r²SCAN+rVV10 gives tantalum phosphide (TaP) (P6̄m2, hexagonal) ((112̄0) biaxial strain, ε∥ = -2.25%, ε⊥ = 0) a calculated bandgap of 0.00 eV. As measured, unstrained TaP (I41md) has a band gap of 0 eV (metallic, no gap).

PET-OMat-S (machine-learned potential) predicts that AgHgAsS3 (Cc) (-1% biaxial strain in the (001) plane) has an energy difference ΔE with respect to the unstrained lattice of 0.943 meV per atom and an average of the two in-plane principal stresses (tension taken as positive) of -0.649 GPa.

GGA-PBE gives NaLiNb2O6 (R3) (+0.5% biaxial strain in the (10-10) plane) a lattice parameter c of 14.07 Å, a ρ of 4.372 g/cm³, a nearest-neighbor distance averaged over all atoms of 1.957 Å, a shortest center-to-vertex distance in the Li coordination polyhedron of 2.164 Å, a longest Li–X distance (X = first-shell neighbor) of 2.323 Å and a strain component in the direction normal to (101̄0) of -0.312 %.

GGA-PBEsol gives cubic perovskite lead metastannate an average volume per atom of 13.9 Å^3/atom. When PbSnO3 (Fd-3m) is measured, the volume is 15.39 Å³/atom (diffraction).

GGA-PBE gives Hf₃Zr₂S₁₀ (C2/m, monoclinic) (remark: doubtful) an electron band mass of 0.58 m₀.

MACE-MPA-0 (machine-learned potential) gives InSc₅N₆ (P3̄m1, trigonal) a bulk modulus of 184 GPa.

rev-vdW-DF2 predicts that SnCdO2 (P4/nmm) has a ρ of 6.641 g/cm³, a nearest-neighbor distance averaged over all atoms of 2.241 Å, a cell length a of 4.053 Å, a lattice parameter c of 8.010 Å and a mean distance between the cadmium site and the 4 closest atoms of 2.223 Å.

revPBE gives MnCo₃ (R3̄m, rhombohedral) a D(E) averaged from about 0.2 eV below to about 0.2 eV above EF of 1.093 states/eV per atom, a mean Fermi velocity ⟨vF⟩ of 2.953 10⁵ m/s, a near-EF spin polarization of -42.54 % and a highest spin magnetic moment among all atomic sites of 2.841 Bohr magnetons. When Co0.75Mn0.25 (alloy, Fm-3m) is measured, the ordered moment is 0.6 μB (for Co, average moment).

PET-MAD-S 1.6 (machine-learned potential) predicts that beta-gallium(III) selenide (-0.5% biaxial strain parallel to (100)) has an average volume per atom of 25.0 Å^3/atom. In the lab, unstrained Ga2Se3 (Cc) shows a volume of 24.56 Å³/atom (diffraction).

PBE+D3(BJ) gives TiZrS₄ (P3̄m1, trigonal) a ΔHf of -1.50 eV/atom.

GGA-PBE gives wurtzite magnesium oxide (+2.25% biaxial strain parallel to (0001)) an average volume per atom of 12.1 Å^3/atom. Measurements on unstrained MgO (Fm-3m) find a volume of 9.44 Å³/atom (diffraction).

PW91 predicts that SnGe₃ (P3̄m1, trigonal) (+3% biaxial strain parallel to (0001)) has a calculated bandgap of 0.00 eV.